{"compound": "NiPt3", "space_group": "No. 123", "method": "DFT (r2SCAN)", "cell volume per atom [Å^3/atom]": 14.2}
{"compound": "C12H18N8O2", "space_group": "No. 2", "experiment": "volume = 9.44 Å³/atom (123 K, diffraction)", "method": "r2SCAN+rVV10", "cell volume per atom [Å^3/atom]": 9.0}
{"compound": "LaRuB4", "space_group": "No. 55", "method": "DFT (r2SCAN)", "cell volume per atom [Å^3/atom]": 11.1}
{"compound": "MoPt5", "space_group": "Cmmm", "method": "DFT (r2SCAN)", "cell volume per atom [Å^3/atom]": 15.3}